LaZn$_2$ [P6/mmm, No. 191] (+0.75% shear deformation between [1-100] and [0001]) was studied in PBE+D3, where its D(E) averaged from about 0.2 eV below to about 0.2 eV above E$_F$ equals 0.844 states/eV per atom, its average electron speed at the Fermi level equals 3.983 10⁵ m/s, its strain energy per atom equals 0.071 meV/atom and its shear stress equals 0.148 GPa.
gold diantimonide [Fm-3m, No. 225] (fixed AuGa$_2$ cell) was studied in revPBE+D3(BJ), where its D(E) averaged from about 0.2 eV below to about 0.2 eV above E$_F$ equals 0.444 states/eV per atom.
Within TPSS, TiMoC [P3m1, No. 156] is found to have a D(E) averaged from about 0.2 eV below to about 0.2 eV above E$_F$ of 0.575 states/eV per atom and an average electron speed at the Fermi level of 2.072 10⁵ m/s.
WReS2Se2 [P-6m2] (+1.6% biaxial strain in the (11-20) plane) was studied in rev-vdW-DF2, where its D(E) averaged from about 0.2 eV below to about 0.2 eV above E$_F$ equals 0.387 states/eV per atom.
Mo$_6$CoIr [Pm-3, No. 200] (under biaxial strain of +0.75% in the (111) plane) was studied in DFT-PBE, where its D(E) averaged from about 0.2 eV below to about 0.2 eV above E$_F$ equals 1.235 states/eV per atom, its spin polarisation in the vicinity of the Fermi level equals -11.49 %, its highest spin moment of any atom equals 1.213 Bohr magnetons, its strain energy per atom equals 1.707 meV/atom and its average in-plane stress (σ$_{xx}$ + σ$_{yy}$)/2 (tensile > 0) equals 2.584 GPa.
Within DFT-PBEsol, In2GaAlSe6 [R3] (+1% uniaxial strain along [0001]) (remark: doubtful) is found to have a D(E) averaged from about 0.2 eV below to about 0.2 eV above E$_F$ of 0.020 states/eV per atom.
Ga5AsSb4 [R3m] (+1% biaxial strain in the (10-10) plane) was studied in DFT-PBEsol, where its D(E) averaged from about 0.2 eV below to about 0.2 eV above E$_F$ equals 0.026 states/eV per atom, its strain energy per atom equals 1.669 meV/atom and its average in-plane stress (σ$_{xx}$ + σ$_{yy}$)/2 (tensile > 0) equals 1.070 GPa.
Within DFT (r2SCAN), LaPb$_3$ [Pm-3m, No. 221] (fixed LaSn$_3$ cell) (remark: doubtful) is found to have a D(E) averaged from about 0.2 eV below to about 0.2 eV above E$_F$ of 0.603 states/eV per atom and an average electron speed at the Fermi level of 5.826 10⁵ m/s.
CoNi$_3$Al$_4$ [Im-3m, No. 229] was studied in DFT (r2SCAN), where its D(E) averaged from about 0.2 eV below to about 0.2 eV above E$_F$ equals 0.350 states/eV per atom, its spin polarisation in the vicinity of the Fermi level equals -15.75 % and its highest spin moment of any atom equals 1.196 Bohr magnetons.
Au$_4$InAg [R3, No. 146] was studied in DFT (LDA), where its D(E) averaged from about 0.2 eV below to about 0.2 eV above E$_F$ equals 0.305 states/eV per atom.
Within optB88-vdW, NbSi$_4$C$_5$ [P3m1, No. 156] is found to have a D(E) averaged from about 0.2 eV below to about 0.2 eV above E$_F$ of 0.234 states/eV per atom.
CaCu5-type LaCu5 [P6/mmm] was studied in DFT-PBE, where its D(E) averaged from about 0.2 eV below to about 0.2 eV above E$_F$ equals 0.653 states/eV per atom.
Within DFT (r2SCAN), Co2PtNiSi4 [Pm] is found to have a D(E) averaged from about 0.2 eV below to about 0.2 eV above E$_F$ of 0.252 states/eV per atom.
Within WC, LaGa$_2$ [P6/mmm, No. 191] is found to have a D(E) averaged from about 0.2 eV below to about 0.2 eV above E$_F$ of 0.560 states/eV per atom and an average electron speed at the Fermi level of 4.510 10⁵ m/s.
CrW$_2$NbC$_4$ [Pmm2, No. 25] was studied in DFT-PBEsol, where its D(E) averaged from about 0.2 eV below to about 0.2 eV above E$_F$ equals 0.369 states/eV per atom.
Ba2TiNbO6 [P4/mmm] was studied in SCAN, where its D(E) averaged from about 0.2 eV below to about 0.2 eV above E$_F$ equals 0.201 states/eV per atom.
hcp Re [P63/mmc] was studied in DFT (LDA), where its D(E) averaged from about 0.2 eV below to about 0.2 eV above E$_F$ equals 0.809 states/eV per atom.
Within DFT (r2SCAN), fluorite-type cobalt disilicide (+1% [111] uniaxial strain) is found to have a D(E) averaged from about 0.2 eV below to about 0.2 eV above E$_F$ of 0.321 states/eV per atom, an average electron speed at the Fermi level of 7.883 10⁵ m/s, a strain energy per atom of 1.020 meV/atom and a uniaxial stress (tension positive) of 2.534 GPa.
Within DFT (r2SCAN), ZrWC [P3m1, No. 156] (under biaxial strain of -0.75% in the (11-20) plane) is found to have a D(E) averaged from about 0.2 eV below to about 0.2 eV above E$_F$ of 0.336 states/eV per atom, an average electron speed at the Fermi level of 2.289 10⁵ m/s, a strain energy per atom of 2.448 meV/atom and an average in-plane stress (σ$_{xx}$ + σ$_{yy}$)/2 (tensile > 0) of -3.510 GPa.
Ag2Li3F5 [I4/mmm] (at 6 GPa) was studied in DFT-PBE (remark: doubtful), where its D(E) averaged from about 0.2 eV below to about 0.2 eV above E$_F$ equals 0.210 states/eV per atom.
niobium [Im-3m, No. 229] was studied in vdW-DF-cx, where its D(E) averaged from about 0.2 eV below to about 0.2 eV above E$_F$ equals 1.503 states/eV per atom and its average electron speed at the Fermi level equals 5.666 10⁵ m/s.
Within DFT-PBE, BaCrSb$_2$ [I4/mmm, No. 139] (-1.5% [001] uniaxial strain) is found to have a D(E) averaged from about 0.2 eV below to about 0.2 eV above E$_F$ of 0.804 states/eV per atom, a highest spin moment of any atom of 3.279 Bohr magnetons, a strain energy per atom of 0.740 meV/atom and a uniaxial stress (tension positive) of -0.431 GPa.
Within DFT-PBEsol, PbSi$_3$ [P-3m1, No. 164] (fixed SnSi$_3$ cell) is found to have a D(E) averaged from about 0.2 eV below to about 0.2 eV above E$_F$ of 0.184 states/eV per atom.
Within DFT-PBEsol, MnTe [P63/mmc] (+2% uniaxial strain along [11-20], other dimensions held) (remark: not the ground state; doubtful) is found to have a D(E) averaged from about 0.2 eV below to about 0.2 eV above E$_F$ of 0.973 states/eV per atom and a spin polarisation in the vicinity of the Fermi level of -34.01 %.
Mo$_2$P$_3$F$_3$ [Cmmm, No. 65] (6 GPa) was studied in DFT (LDA), where its D(E) averaged from about 0.2 eV below to about 0.2 eV above E$_F$ equals 0.373 states/eV per atom.
Within MS2, CFTSe [I-42m, No. 121] is found to have a D(E) averaged from about 0.2 eV below to about 0.2 eV above E$_F$ of 0.133 states/eV per atom, a spin polarisation in the vicinity of the Fermi level of 19.71 % and a highest spin moment of any atom of 3.254 Bohr magnetons.
Ag3In4 [I4/mmm] (-0.75% uniaxial strain along [001]) was studied in DFT (r2SCAN), where its D(E) averaged from about 0.2 eV below to about 0.2 eV above E$_F$ equals 0.326 states/eV per atom, its strain energy per atom equals 0.197 meV/atom and its uniaxial stress (tension positive) equals -0.282 GPa.
Within vdW-DF-cx, vanadium disilicide [I4/mmm, No. 139] is found to have a D(E) averaged from about 0.2 eV below to about 0.2 eV above E$_F$ of 0.406 states/eV per atom, an average electron speed at the Fermi level of 5.061 10⁵ m/s and a relative energy E$_{rel}$ (reference: P6422 structure) of 66.93 meV/atom.
Within DFT (r2SCAN), hcp hafnium [P6$_3$/mmc, No. 194] is found to have a D(E) averaged from about 0.2 eV below to about 0.2 eV above E$_F$ of 0.658 states/eV per atom, an average electron speed at the Fermi level of 4.652 10⁵ m/s, a Voigt–Reuss–Hill shear modulus of 64.09 GPa, an aggregate Young's modulus Y (VRH) of 161.8 GPa, a c$_{11}$ of 197.0 GPa and a c$_{12}$ of 74.43 GPa. Experiment gives Hf (P63/mmc) a shear modulus of 54.7 GPa (298 K, ultrasonic interferometry), a Young's modulus of 137.9 GPa, a C11 of 181.1 GPa (single crystal, 298 K) and a C12 of 77 GPa (hexagonal, single crystal, 298 K).
TiNbO$_4$ [Cmmm, No. 65] (+1% [001] uniaxial strain) was studied in DFT-PBEsol, where its D(E) averaged from about 0.2 eV below to about 0.2 eV above E$_F$ equals 0.614 states/eV per atom.
Fe3PtNi4 [R-3m] was studied in DFT-PBE, where its D(E) averaged from about 0.2 eV below to about 0.2 eV above E$_F$ equals 0.997 states/eV per atom, its spin polarisation in the vicinity of the Fermi level equals -66.01 % and its highest spin moment of any atom equals 2.620 Bohr magnetons.
Within r2SCAN+rVV10, Lu$_4$IrAuAg$_2$ [R-3m, No. 166] (-1.2% [0001] uniaxial strain) is found to have a D(E) averaged from about 0.2 eV below to about 0.2 eV above E$_F$ of 0.529 states/eV per atom.